How well do first-principles methods describe Sm2MnTiO6 (P21/c)?

Volume
- calculated, hybrid DFT (HSE06): 12.09 Å³/atom
- calculated, r2SCAN+U+rVV10: 12.05 Å³/atom
- calculated, DFT (r2SCAN): 12.1 Å³/atom
- calculated, r2SCAN+U: 12.17 Å³/atom
- calculated, PBE+U: 12.47 Å³/atom
- experiment: 12.14 Å³/atom (diffraction)